Calculated properties

r2SCAN predicts that tetragonal NbGeO$_{4}$ (space group I$\bar{4}$) has a C33 of 37.56 GPa, a C44 of 4.86 GPa, an isotropic Poisson ratio (VRH) of 0.317, a polycrystalline longitudinal sound velocity of 2.554 km/s, an aggregate shear-wave velocity V$_{S}$ of 1.322 km/s and a θ$_{D}$^el of 158.2 K.
LDA gives orthorhombic Ti$_{2}$Mg$_{3}$Al$_{3}$ (space group Pmmm) (remark: doubtful: it includes the strain energy of another functional's geometry) an E$_{form}$ of -0.17 eV/atom.
PBEsol predicts that Ge2Bi2Te5 (space group P1) (P1 order with 61% unlike pairs) has an E$_{form}$ of -0.11 eV/atom. Experimentally, Ge2Bi2Te5 (P-3m1) has a formation enthalpy of -210 kJ/mol, or -0.2418 eV/atom (powder, 298 K, EMF of concentration cells).
r2SCAN-L gives orthorhombic BaIn$_{2}$B$_{2}$O$_{7}$ (space group Cmcm) (on the lattice of BaGa2B2O7) a conduction-band effective mass of 0.45 m_e.
HSE06 gives hexagonal HfZrAl (space group P6$_{3}$/mmc) a volume per atom of 20.2 Å3/atom.
vdW-DF-cx predicts that trigonal TaSn$_{2}$PtTe$_{8}$ (space group P3m1) has a near-Fermi-level density of states (DOS, window half-width ≈ 0.4 eV) of 0.555 states/eV per atom.
r2SCAN predicts that orthorhombic dimolybdenum carbide (+1.5% biaxial strain in the (100) plane, other dimensions held) has an average nearest-neighbor distance of 2.109 Å, a shortest C–neighbor distance in the first coordination shell of 2.109 Å and a d$_{max}$ from C to its first coordination shell of 2.153 Å.
HSE06+D3(BJ) predicts that monoclinic ZrTiVTe$_{6}$ (space group Cm) (remark: not the ground state) has a net magnetic moment μ of 0.20 μB per atom.
PBEsol predicts that rhombohedral MgZn$_{6}$Se$_{5}$Te$_{2}$ (space group R3m) (-0.8% biaxial strain in the (0001) plane) has a computed lowest direct bandgap of 0.160 eV.
SevenNet-0 (machine-learned potential) gives monoclinic LiLa$_{2}$NbO$_{6}$ (space group P2$_{1}$/c) (-1.2% biaxial strain in the (001) plane) a volume per atom of 13.2 Å3/atom.
r2SCAN+D3(BJ)+SOC predicts that monoclinic Mo2ReS3Se3 (space group Cm) has a near-Fermi-level density of states (DOS, window half-width ≈ 0.2 eV) of 0.419 states/eV per atom.
r2SCAN predicts that rhombohedral LaCuO$_{3}$ (-1% uniaxial strain along [11-20]) has a cell length a of 5.496 Å, a c of 13.21 Å, a crystallographic density D$_{x}$ of 7.271 g/cm³, an average nearest-neighbor distance of 2.048 Å, a shortest La–neighbor distance in the first coordination shell of 2.468 Å and a d$_{max}$ from La to its first coordination shell of 2.786 Å. In the lab, unstrained LaCuO3 (trigonal, R-3c) shows a = 5.499, c = 13.217 Å.
rVV10 gives orthorhombic V$_{2}$Mn$_{3}$Al (space group Cmmm) (remark: doubtful) a net magnetic moment μ of 0.34 μB per atom.
PET-OMat-S (machine-learned potential) gives Nb16CuPt (space group Cmmm) (+0.8% biaxial strain in the (010) plane) an E(ε) − E(0) of 1.025 meV atom⁻¹ and a mean in-plane stress σ$_{∥}$ (positive = tensile) of 1.141 GPa.
HSEsol predicts that C15 ScNi$_{2}$ has a computed energy gap of 0.00 eV.
LDA gives tetragonal BaCuTeF (space group P4/nmm) a volume per atom of 21.4 Å3/atom.
revTPSS gives rhombohedral InGaMgO$_{4}$ (space group R3m) (+1.6% biaxial strain in the (0001) plane, other dimensions held) (remark: doubtful) a harmonic mean of the directional hole effective masses of 2.897 m_e.
HSE06 gives Zr5Au3 (space group P4/mmm) a computed energy gap of 0.00 eV.
HISS predicts that hexagonal Fe$_{3}$Sn (space group P6$_{3}$/mmc) (+1% uniaxial strain along [1-100], other dimensions held) (remark: doubtful: the cells may be in different spin or electronic states, so their differences needn't come from the stated change) has a net magnetic moment μ of 2.12 μB per atom. In experiments on Fe3Sn (P63/mmc), the net moment is 1.7 μB/atom (at 2 K, by SQUID magnetometry, on a single crystal).
r2SCAN predicts that orthorhombic Al$_{5}$PAs$_{3}$Sb (space group Imm2) (Imm2 order with 20% unlike pairs) has a volume per atom of 23.6 Å3/atom.
MACE-MPA-0+D3(BJ) (machine-learned potential) gives trigonal In$_{2}$Al$_{2}$STe$_{3}$ (space group P3m1) (+1% biaxial strain in the (0001) plane) an E(ε) − E(0) of 1.366 meV atom⁻¹ and a mean in-plane stress σ$_{∥}$ (positive = tensile) of 0.701 GPa.
HSE06+BSE gives orthorhombic Sr$_{3}$PSb (space group Pmmn) a median optical transition energy of 3.240 eV.
LDA predicts that tetragonal Mn$_{2}$GeSn (space group P4/mmm) (remark: not the ground state; doubtful: it relaxed to a cell whose proportions differ from the given one's by over 8%) has a net magnetic moment μ of 0.44 μB per atom.
r2SCAN gives Ge2STe (space group R3m) (+1.5% biaxial strain in the (0001) plane) a volume per atom of 24.6 Å3/atom.